Simulation summary

Sr<sub>2</sub>HfTiO<sub>6</sub> (space group P4/mmm, #123), -1% axial strain in the [100] direction / r2SCAN / cell volume per atom: 12.8 Å^3/atom
Sn<sub>4</sub>S<sub>7</sub>Se (space group Pm, #6), -1.5% axial strain in the [100] direction / PBE+D3(BJ) / longest Sn–neighbour distance in the first coordination sphere: 2.692 Å / average transverse strain: 0.414 %
Mg<sub>2</sub>CdCaS<sub>4</sub> (space group Cm, #8) / r2SCAN / hole effective mass (harmonic mean over directions): 1.670 m_e
CdHgSTe (space group Pmm2, #25), (001)-plane biaxial strain: +2%, cell clamped out of plane / r2SCAN / mean nearest-neighbor separation: 2.686 Å / shortest Cd nearest-neighbour distance: 2.621 Å / longest Cd–neighbour distance in the first coordination sphere: 2.847 Å
cubic perovskite lead metastannate / r2SCAN / ρ<sub>calc</sub>: 9.171 g cm⁻³ / mean nearest-neighbor separation: 2.207 Å / a-axis lattice constant: 4.076 Å / avg. NN distance at the Pb site (12 neighbors): 2.882 Å [expt.: PbSnO3 (phase not stated): density 8.1 g/cm³]
tetragonal perovskite barium metatitanate, biaxially strained by +2% in the (110) plane / MACE-MPA-0+D3(BJ) (machine-learned potential) (remark: without LO-TO splitting) / highest phonon wavenumber at q = 0 (without LO–TO splitting): 550 cm-1 [expt.: unstrained BaTiO3 (P4mm): highest zone-centre phonon 519 cm⁻¹ (polycrystal, Raman)]
InGa3N4 (space group Pm-3m) / PBE / Hill shear modulus: 115.9 GPa / VRH Young's modulus: 287.9 GPa / elastic constant C<sub>11</sub>: 278.4 GPa / elastic constant C<sub>12</sub>: 139.6 GPa / elastic constant C<sub>44</sub>: 163.5 GPa / polycrystalline Poisson's ratio ν (Hill average): 0.242
GaInN<sub>2</sub> (space group P4/mmm, #123), using the ScInN<sub>2</sub> cell parameters / PET-OMat-S (machine-learned potential) / Hill shear modulus: 87.38 GPa / VRH Young's modulus: 214.3 GPa / elastic constant C<sub>11</sub>: 293.8 GPa / elastic constant C<sub>12</sub>: 8.12 GPa / elastic constant C<sub>13</sub>: 98.65 GPa / elastic constant C<sub>33</sub>: 177.2 GPa
HfVO<sub>4</sub> (space group Cmmm, #65), biaxially strained by +3% in the (001) plane / r2SCAN (remark: doubtful: so small a gap may close between the k-points) / theoretical band gap E<sub>g</sub>: 0.03 eV
zirconium(IV) selenide (ZrSe<sub>2</sub>), sheet, using the SnSe<sub>2</sub> cell parameters / PBEsol / theoretical E<sub>g</sub>^dir: 1.103 eV
BiNbBr8 (space group C2/m) / PET-OMat-S+D3(BJ) (machine-learned potential) / incompressibility: 12 GPa
Ga3AlP3Sb (space group Pmm2) / LDA / lowest optical phonon frequency at Γ (imaginary shown as negative): 60.58 cm-1
HfNb2VO8 (space group Cmmm) / PBE / electron spin polarization in an energy window around E<sub>F</sub>: 65.88 % / maximum local spin moment: 1.620 μ_B
RbLiFBr (space group R3m, #160) / PBEsol / cell volume per atom: 22.0 Å^3/atom
SrLaFeTiO<sub>6</sub> (space group F-43m, #216), using the BaLaFeTiO<sub>6</sub> cell parameters / r2SCAN / maximum local spin moment: 4.103 μ_B
aluminum orthoarsenate (AlAsO<sub>4</sub>) (space group P3<sub>2</sub>21, #154) / PBE+D3(BJ) / CBM effective mass: 0.53 m_e
Nb<sub>3</sub>W<sub>4</sub>Mo (space group Cmm2, #35), biaxially strained by +1% in the (001) plane / vdW-DF / density of states within about 0.2 eV of the Fermi energy: 0.653 states/eV per atom / energy difference ΔE with respect to the unstrained lattice: 3.908 meV per atom / mean in-plane stress (negative in compression): 3.519 GPa
AgMg2GaSe4 (space group Pmn21), +1.2% biaxial strain in the (010) plane / r²SCAN+D4 / energy difference ΔE with respect to the unstrained lattice: 1.820 meV per atom / mean in-plane stress (negative in compression): 0.957 GPa
CuPt-ordered InGaSb<sub>2</sub> / MACE-MPA-0 (machine-learned potential) / cell volume per atom: 33.0 Å^3/atom
FeCoPtNi (space group Pmmm, #47), strained +3.6% in shear between [001] and [010] / PBEsol / mean nearest-neighbor separation: 2.532 Å / shortest Ni nearest-neighbour distance: 2.532 Å / longest Ni–neighbour distance in the first coordination sphere: 2.625 Å
SnSiO<sub>4</sub> (space group Pc, #7), biaxially strained by -1% in the (001) plane / TPSS / CBM effective mass: 0.64 m_e
Mg<sub>2</sub>CdZn<sub>3</sub>O<sub>6</sub> (space group P3m1, #156), biaxially strained by +2.4% in the (11-20) plane / PET-OMat-S (machine-learned potential) / energy difference ΔE with respect to the unstrained lattice: 9.825 meV per atom / mean in-plane stress (negative in compression): 6.196 GPa
NbCoCu (space group Imma), +2.4% uniaxial strain along [001] / PBEsol / density of states within about 0.2 eV of the Fermi energy: 1.290 states/eV per atom / electron spin polarization in an energy window around E<sub>F</sub>: 1.73 % / maximum local spin moment: 0.063 μ_B / energy difference ΔE with respect to the unstrained lattice: 4.173 meV per atom / uniaxial stress (tension positive): 4.486 GPa
YHfNbAl (space group Pmm2, #25) / PBE / cell volume per atom: 21.6 Å^3/atom